SrMg2Ag [Cmcm]; PET-OMAD-S (machine-learned potential); volume 26 A^3/atom
InPtY2 [P4/mmm]; PET-OMat-S (machine-learned potential); volume 24 A^3/atom
AgAl4CuNiPt [Pmm2]; EAM (force field); volume 15 A^3/atom
Ca3Zn4 [Immm]; DFT-PBEsol; volume 23 A^3/atom
Al2BN3 [Amm2]; rVV10; volume 12 A^3/atom
NiAg3Al [Cm]; DFT-r2SCAN; volume 16 A^3/atom
AgAuSn [F-43m]; DFT-r2SCAN; volume 22 A^3/atom
Ba2S3Y [P-3m1]; PET-OMAD-S (machine-learned potential); volume 27 A^3/atom
B3CCr8 [P422]; DFT-PBEsol; volume 9 A^3/atom
AsBa3BiS8 [P3m1]; LAK; volume 30 A^3/atom
Al2Lu2NSc4 [I4/mmm]; DFT-PBEsol; volume 20 A^3/atom
EuIn2 [Imma]; PET-OMat-S (machine-learned potential); volume 29 A^3/atom; vs experiment: EuIn2 (P63/mmc): volume = 28.11 Å³/atom (diffraction)